Computed values

crystal  symmetry  method  result  observed
Cu₂SrBaAs₂  P3̄m1  DFT-HSE06  theoretical min. direct gap 0.75 eV; theoretical band-gap energy (incl. SOC) 0.17 eV; theoretical SOC-corrected minimum direct gap 0.69 eV  -
La2YSbO7  Imma  DFT-HSE06  theoretical min. direct gap 4.73 eV; theoretical band-gap energy (incl. SOC) 4.53 eV; theoretical SOC-corrected minimum direct gap 4.73 eV  -
WBaF₅  C2/c  DFT-HSE06  theoretical min. direct gap 3.10 eV  -
Cd5TeS4  I-4m2  GW (G0W0@r²SCAN)  theoretical min. direct gap 1.72 eV; Z_VBM 0.77; Z(CBM) 0.80; theoretical band-gap energy (incl. SOC) 1.53 eV; theoretical SOC-corrected minimum direct gap 1.53 eV  CdS0.8Te0.2 (alloy, wurtzite, P63mc): optical gap 2.0 eV (film, direct allowed transition, optical transmission)
CsICl3  I4/mmm  DFT-HSE06  theoretical min. direct gap 2.37 eV; theoretical band-gap energy (incl. SOC) 2.00 eV; theoretical SOC-corrected minimum direct gap 2.00 eV  -
C₂₂H₁₈Cr₂HgO₁₀  P1̄  DFT-HSE06  theoretical min. direct gap 3.41 eV; theoretical band-gap energy (incl. SOC) 3.43 eV; theoretical SOC-corrected minimum direct gap 3.45 eV  -
C₁₆H₁₇CuNO₄S  P1̄  DFT-HSE06  theoretical min. direct gap 3.02 eV  -
HgGeF₅  P1̄  DFT-HSE06  theoretical min. direct gap 4.22 eV; theoretical band-gap energy (incl. SOC) 3.68 eV; theoretical SOC-corrected minimum direct gap 4.21 eV  -
CsTlNbBr6  C2/c  DFT-HSE06  theoretical min. direct gap 1.52 eV  -
GaBiCaO₅  C2/c  DFT-HSE06  theoretical min. direct gap 2.74 eV; theoretical band-gap energy (incl. SOC) 2.72 eV; theoretical SOC-corrected minimum direct gap 2.77 eV  -
ScK₃Sb₂Se₆  C2/m  DFT-HSE06  theoretical min. direct gap 1.87 eV; theoretical band-gap energy (incl. SOC) 1.74 eV; theoretical SOC-corrected minimum direct gap 1.81 eV  -
ordered CdTe₀.₇₅S₀.₂₅  Pmn2₁  DFT-HSE06  theoretical min. direct gap 1.64 eV; theoretical band-gap energy (incl. SOC) 1.42 eV; theoretical SOC-corrected minimum direct gap 1.42 eV  -
C₂₀H₂₈N₈Na₂NiO₆  P1̄  DFT-HSE06  theoretical min. direct gap 4.33 eV  -
PuNa₂Cl₅  Cmcm  DFT-HSE06  theoretical min. direct gap 3.60 eV  -
SrGeSe₃  C2/m  r²SCAN+rVV10  theoretical min. direct gap 1.66 eV  -
W₂BaO₆  C2/m  GW (G0W0@r²SCAN)  theoretical min. direct gap 1.78 eV; magnitude of the valence-band-edge exchange splitting 3.42 eV; energy separation between the spin-up and spin-down conduction band minima 0.22 eV; Z_VBM 0.71; Z(CBM) 0.73  -
Cu2MnGeTe2S2  C2  DFT-HSE06  theoretical min. direct gap 1.29 eV; theoretical band-gap energy (incl. SOC) 1.24 eV  -
WNiO₄  C2/m  DFT-HSE06  theoretical min. direct gap 4.85 eV; theoretical band-gap energy (incl. SOC) 4.66 eV  WNiO4 (P2/c): smallest direct gap 3.0 eV (nanostructure, UV-Vis-NIR absorbance); WNiO4 (wolframite, P2/c): band gap 2.97 eV
MgV2O2F6  C2  DFT-HSE06  theoretical min. direct gap 3.27 eV  -
ZrAg₂K₂S₄  C222  r²SCAN+rVV10  theoretical min. direct gap 2.62 eV  -
C₂₀H₁₈N₈NiS₄  P1̄  r²SCAN+rVV10  theoretical min. direct gap 1.25 eV  -
C₄H₄O₄  Pc  r²SCAN+rVV10  theoretical min. direct gap 3.28 eV  -
CdCu₂O₄  I4₁/amd  DFT-HSE06  theoretical min. direct gap 2.72 eV; theoretical band-gap energy (incl. SOC) 2.41 eV  -
cotunnite-type SrH₂  Pnma  GW (G0W0@r²SCAN)  theoretical min. direct gap 6.12 eV; Z_VBM 0.78; Z(CBM) 0.82; theoretical band-gap energy (incl. SOC) 5.36 eV; theoretical SOC-corrected minimum direct gap 6.12 eV  -